Calculated properties

SrLaZnNbO6 in P1 was studied in hybrid DFT (HSE06) (remark: doubtful), where its ΔHf equals -2.8 eV/atom. Within hybrid DFT (HSE06), NbCu in Pmmn is found to have a theoretical Eg of 0.0 eV. LaScCu2Ga2 in P-3m1 (at 3 GPa) was studied in DFT-PBEsol, where its average volume per atom equals 18 A^3/atom. Within vdW-DF2, CuAu-ordered copper indium sulfide (remark: without LO-TO splitting) is found to have a highest optical phonon frequency at Γ of 258 cm⁻¹. Experiment gives CuInS2 (I-42d) a highest zone-centre phonon of 328 cm⁻¹ (infrared spectroscopy). Within PET-MAD-S 1.6 (machine-learned potential), Pb2MgSSe2 in Imm2 (on the lattice of Pb2CdSSe2) is found to have a minimum optical phonon frequency ω_min at the Γ point (imaginary modes negative) of -27.88 cm⁻¹. Within r2SCAN+D3(BJ), Li4ZnN2 in R-3m is found to have an average volume per atom of 10 A^3/atom. La3YLu2Se3S3 in Cm was studied in r2SCAN+SOC, where its ΔHf equals -2.2 eV/atom. In3GaAlP5 in Imm2 was studied in DFT-PBEsol, where its ΔHf equals -0.3 eV/atom. Within DFT-PBEsol, Zr2Si2TeSe in P4mm (+2% biaxial strain in the (110) plane, other dimensions held) is found to have a theoretical Eg of 0.0 eV. Si5C in P3m1 (+0.8% biaxial strain in the (0001) plane) was studied in r2SCAN+rVV10, where its average volume per atom equals 17 A^3/atom. Within DFT (r2SCAN), YHf2N3 in P-3m1 (+2% uniaxial strain along [0001], other dimensions held) is found to have a density of states within about 0.2 eV of the Fermi energy of 0.250 states/eV per atom, a ΔE vs. the undeformed cell of 6.679 meV per atom and a uniaxial stress (tension positive) of 8.458 GPa. Ti2NbV2Fe in C2/m was studied in PET-OMat-S (machine-learned potential), where its average volume per atom equals 15 A^3/atom. Pd7Fe in Fm-3m was studied in r2SCAN+rVV10, where its average volume per atom equals 14 A^3/atom. Within DFT (r2SCAN), LaPtSi3 in I4mm (remark: without LO-TO splitting) is found to have a highest optical phonon frequency at Γ of 381 cm⁻¹. B2AsN in P-4m2 was studied in DFT (LDA), where its minimum optical phonon frequency ω_min at the Γ point (imaginary modes negative) equals 312.3 cm⁻¹. TaZn3 in P-6m2 (on the lattice of TaAu3) was studied in DFT (r2SCAN), where its density of states within about 0.2 eV of the Fermi energy equals 0.513 states/eV per atom, its mean magnitude of the group velocity on the Fermi surface equals 5.175 10⁵ m/s, its Drude plasma energy ħω_p averaged over directions equals 5.002 eV, its bare in-plane plasma frequency ωp,ab equals 5.622 eV, its ħω_p,c equals 3.442 eV and its orientation-averaged ρλ product equals 12.54 10⁻¹⁶ Ω m². Y2SSe2 in Immm (+3% biaxial strain in the (100) plane) was studied in DD-r2SCANH, where its theoretical Eg equals 2.3 eV. InAlB2N4 in Pm was studied in evGW@r2SCAN, where its theoretical smallest valence-to-conduction band gap at the same k-point equals 3.914 eV. Within DFT-PBEsol, BaLa2SnO6 in R3 is found to have an average volume per atom of 17 A^3/atom. AlB2-type calcium disilicide was studied in BLYP, where its average volume per atom equals 22 A^3/atom. In the lab, CaSi2 (P-3m1) shows a volume of 22.25 Å³/atom (diffraction). low-pressure magnesium boron nitride (+0.75% biaxial strain in the (0001) plane) was studied in hybrid DFT (HSE06), where its minimum optical phonon frequency ω_min at the Γ point (imaginary modes negative) equals 54.59 cm⁻¹. YPdP in P6_3/mmc (on the lattice of LaPdP) was studied in PET-OMat-S (machine-learned potential) (remark: without LO-TO splitting), where its highest optical phonon frequency at Γ equals 237 cm⁻¹. Within DFT (r2SCAN), lead sesquioxide (Pb2O3) in P2_1/c (+3% uniaxial strain along [100]) is found to have a ΔE vs. the undeformed cell of 4.788 meV per atom and a uniaxial stress (tension positive) of 3.231 GPa. Within r2SCAN+rVV10+SOC, Zr2WV3 in R-3m (on the lattice of Zr2WMo3) is found to have a density of states within about 0.2 eV of the Fermi energy of 1.945 states/eV per atom.